DFT results

SevenNet-0 (machine-learned potential) gives Bi3Ba4 [I-43d] an energy of formation of -1.02 eV per atom.
r²SCAN+rVV10 gives WSeTe [P-3m1] an energy of formation of -0.31 eV per atom.
LDA gives GaN [P-6m2] an energy of formation of 0.14 eV per atom. When GaN (P63mc) is measured, the formation enthalpy is -100 kJ/mol.
PBE+U predicts that Gd4SrEuO8 [Pmc21] has an energy of formation of -3.62 eV per atom.
MACE-MPA-0 (machine-learned potential) predicts that NaBiTi2O6 [P4/mmm] has an energy of formation of -2.52 eV per atom.
MACE-MPA-0 (machine-learned potential) predicts that Na2Cl3 [R-3c] (remark: doubtful: it relaxed to a cell whose proportions differ from the given one's by over 8%) has an energy of formation of -1.36 eV per atom.
r²SCAN+rVV10 predicts that Cd2AsI [P3m1] has an energy of formation of -0.39 eV per atom.
PET-OMAD-S (machine-learned potential) gives InYSr2Te5 [Cmc21] an energy of formation of -1.25 eV per atom.
r²SCAN predicts that Ag2GeS3 [Cmc21] has an energy of formation of -0.30 eV per atom. As measured, it has a formation enthalpy of -198 kJ/mol (298 K, EMF).
PET-OMAD-S (machine-learned potential) gives VTaCN [P31m] an energy of formation of -0.80 eV per atom.
PBE predicts that Cd4PbS4Se [I-4m2] (remark: doubtful: it includes the strain energy of another functional's geometry) has an energy of formation of -0.52 eV per atom.
r²SCAN predicts that CoTe2 [P63/mmc] (remark: doubtful: it includes the strain energy of another functional's geometry) has an energy of formation of 0.00 eV per atom. In experiments on CoTe2 (Pnnm), the formation enthalpy is -19.5 kcal/mol (measured at 603-723 K, corrected to 298 K with estimated heat capacity change, emf cell).
PBEsol gives Nb3TaSb4 [Cm] (remark: doubtful: it includes the strain energy of another functional's geometry) an energy of formation of -0.17 eV per atom.
SCAN gives B5P3Sb2 [R3m] an energy of formation of 0.02 eV per atom.
PBEsol gives Ta3W4 [I4mm] an energy of formation of 0.29 eV per atom.
PBE gives wurtzite InSb [P63mc] (input structure: wurtzite (B4)) an energy of formation of -0.11 eV per atom. Experiment gives InSb (F-43m) a formation enthalpy of -30.5 kJ/mol.